Computed values

[r2SCAN meta-GGA] Ba₂HfMoO₆ in No. 123: total magnetic moment per atom = 0.00 μB per atom
[r2SCAN+rVV10] PbReO₄Cl in No. 176: formation enthalpy = -1.64 eV per atom
[r2SCAN meta-GGA] KCaSb in No. 62, spin polarisation off: D_calc = 3.08 g cm⁻³, cohesive energy = 2.82 eV per atom
[DFT (PBE)] defect chalcopyrite MgGa₂Se₄: mean atomic volume = 26.4 Å³ per atom
[r2SCAN+U] Li5Ti3O8 in P2/m: site magnetic moment (max.) = 0.33 μ_B, spontaneous magnetization = 0.00 T, lowest energy among non-FM spin configurations, referenced to FM = -7 meV per magnetic atom
[r2SCAN meta-GGA] YCo₄Al in No. 65: site magnetic moment (max.) = 1.85 μ_B, spontaneous magnetization = 0.00 T, modulus of the electron spin polarization P(EF) = 0.0 %, lowest energy among non-FM spin configurations, referenced to FM = -26 meV per magnetic atom; vs lab value: YCo4Al (alloy, P6/mmm): ordered moment 1.5 μB (for Co, 2 K, powder neutron diffraction); YCo4Al (alloy, P6/mmm): saturation moment per atom 0.7 μB (4 K, magnetisation to 9 T)
[r2SCAN meta-GGA] Gd₂PtAs₂ in No. 194: total magnetic moment per atom = 1.42 μB per atom
[DFT (PBE)] SrTc₂O₈ in No. 87: total magnetic moment per atom = 0.00 μB per atom
[r2SCAN+rVV10] BaTiS₃ in No. 186: D_calc = 4.07 g cm⁻³, decomposition energy (negative if stable) = 6 meV per atom, cohesive energy = 5.25 eV per atom
[r2SCAN+rVV10] MgSn₂(BO₃)₂ in No. 148: bulk modulus B = 40 GPa
[PBEsol+DMFT at 600 K with a fixed double counting, paramagnetic] LuMn6GaGe5 in P-6m2, double counting: fixed, kelvin: 600: DMFT-calculated electronic gap of the paramagnet = 0.0 eV, largest screened local moment along one axis from paramagnetic DMFT = 2.0 μ_B, maximum DMFT instantaneous local moment √⟨m_z²⟩ = 2.67 μ_B
[rev-vdW-DF2] K₂Ta₃I₆Cl₃ in No. 12: theoretical E_gap = 1.20 eV
[spin-polarised G₀W₀@r2SCAN] AgCoF₃ in No. 167, start: r²SCAN: r²SCAN-based G₀W₀ offset of the lowest unoccupied d level above the conduction band edge = 2.28 eV
[r2SCAN meta-GGA] K₂LiCu₃S₄ in No. 21: formation enthalpy = -0.85 eV per atom
[r2SCAN+U] Cs₂VF₅ in No. 123: site magnetic moment (max.) = 1.52 μ_B, spontaneous magnetization = 0.00 T, lowest energy among non-FM spin configurations, referenced to FM = -10 meV per magnetic atom
[r2SCAN+D4] (N₂H₄)(Se₆Br₄) in No. 2: D_calc = 3.89 g cm⁻³, decomposition energy (negative if stable) = 160 meV per atom